Calculated properties

Crystal & Space group & Case & observed & Functional & Computed electronic band gap [eV] \\
\hline
cubic SnTiO3 & - & Pm-3m starting model & SnTiO3 (R-3): band gap 1.82 eV (powder, diffuse reflectance) & PBE0 & 2.7 \\
Hf3VS4Se4 & P-3m1, no. 164 & - & - & LDA & 0.0 \\
K2FeF5 & P4/mmm, no. 123 & - & - & B1WC & 3.9 \\
tetragonal BIT & - & under 7.5 GPa pressure & Bi4Ti3O12 (phase not stated) at ambient pressure: band gap 2.9 eV & r²SCAN0 & 4.4 \\